Compound, Space group, Case, experiment, Functional, Result
perovskite KZnF3, "Pm-3m, No. 221", -, volume = 13.29 Å³/atom (diffraction), r2SCAN, V/N 13.3 Å³ per atom
SrAlSiH, "P3m1, No. 156", ε_biax = -0.75% in the (0001) plane, "unstrained SrAlSiH (P3m1): optical gap = 0.63 eV (at an unstated temperature, by optical absorption)", PBE, theoretical bandgap 0.76 eV
Nb2Mo, P-3m1, -, -, PET-MAD-S 1.6 (machine-learned potential), incompressibility 136 GPa
AlB2-type ZrB2, P6/mmm, -, volume = 10.18 Å³/atom (diffraction), WC, V/N 10.1 Å³ per atom
zinc-blende GaAs, -, -, "band gap = 1.43 eV (sphalerite, at Γ)", GW (G₀W₀@PBE), theoretical E_g (direct) 0.990 eV
Ca2N, "R-3m, No. 166", -, -, PET-OMAD-S (machine-learned potential), arithmetic mean of the Voigt and Reuss shear moduli 12.26 GPa; modulus of elasticity (Hill average) 30.14 GPa; single-crystal elastic constant C11 100.8 GPa; single-crystal elastic constant C12 26.45 GPa; single-crystal elastic constant C13 -0.83 GPa; single-crystal elastic constant C33 9.58 GPa
rock-salt ZrN, -, -, "shear modulus = 157 GPa (cubic rocksalt), Young's modulus = 510 GPa (fcc), C11 = 471 GPa (295 K, neutron scattering), C12 = 88 GPa (rock salt)", LDA, density of states N(E) averaged over approximately E_F ± 0.2 eV 0.317 states/eV per atom; Fermi-surface average of v_F 10.59 10⁵ m/s; arithmetic mean of the Voigt and Reuss shear moduli 165.4 GPa; modulus of elasticity (Hill average) 415.7 GPa; single-crystal elastic constant C11 618.6 GPa; single-crystal elastic constant C12 117.4 GPa
rock-salt CaS, Fm-3m, +1.6% biaxial strain in the (001) plane, "unstrained CaS (NaCl type, Fm-3m): smallest direct gap = 5.34 eV (single crystal, 2 K, direct gap at X point)", HSE06@PBE, theoretical E_g (direct) 4.418 eV